Computed values

compound; space group; measured; functional; remark; volume [Å³/atom]
BaHgS2; No. 26; volume = 27.86 Å³/atom (296 K, diffraction); PBEsol; -; 27.1
brucite (magnesium hydroxide); -; volume = 8.20 Å³/atom (diffraction); rVV10; -; 8.2
L12 ScAl3; Pm-3m; -; RPBE; -; 17.7
Mn3O4; I41/amd; volume = 11.16 Å³/atom (diffraction); rVV10; -; 11.3
heptachromium tricarbide (Cr7C3); No. 62; volume = 9.63 Å³/atom (diffraction); revPBE; -; 9.5
HoRh2; Fd-3m; volume = 17.06 Å³/atom (diffraction); PET-OMat (a learned potential that was trained on PBE), at its own relaxed structure and not DFT's; -; 17.7
Na2CdSnS4; C2; -; vdW-DF-cx; it relaxed far from the starting structure; 23.4
orthorhombic platinum silicide; No. 62; volume = 14.95 Å³/atom (diffraction); PBE+D3; -; 14.9
FeSi-type chromium monosilicide; -; volume = 12.33 Å³/atom (diffraction); PBE; -; 12.1
barium orthotitanate (Ba2TiO4); No. 14; volume = 17.65 Å³/atom (diffraction); LAK; -; 18.3
NaInTe2; I4/mcm; volume = 31.53 Å³/atom (diffraction); HSEsol; -; 30.3
Na2In2SiS6; Cc; volume = 24.43 Å³/atom (293 K, diffraction); r²SCAN+D3; -; 24.4
D019 yttrium trialuminide; -; -; PET-OMATPES (a learned potential that was trained on r²SCAN), at its own relaxed structure and not DFT's; -; 19.6
willemite-type zinc germanate; -; volume = 13.41 Å³/atom (diffraction); B3LYP; -; 13.7
monoclinic bismuth iron molybdate; -; -; PBE0; -; 13.9
LaPt; Cmcm; -; optB86b-vdW; -; 24.9
CsInTe2; No. 15; volume = 42.56 Å³/atom (293 K, diffraction); rev-vdW-DF2; -; 43.3
GdPt2; Fd-3m; volume = 18.54 Å³/atom (diffraction); revPBE+D3; -; 18.2
yttrium tritelluride (YTe3); No. 63; -; BEEF-vdW; -; 31.4
holmium nitride (HoN); No. 225; volume = 14.47 Å³/atom (diffraction); BLYP; -; 15.0
B19 TiPt; No. 51; TiPt (Pm-3m): volume = 16.26 Å³/atom (diffraction); rVV10; -; 16.0
monoclinic bismuth manganite; No. 15; -; r²SCAN+U; -; 12.5
V2AlC MAX phase; P63/mmc; -; PBE+D3; -; 11.6
CsYZnSe3; No. 63; volume = 29.82 Å³/atom (153 K, diffraction); r²SCANh; -; 30.5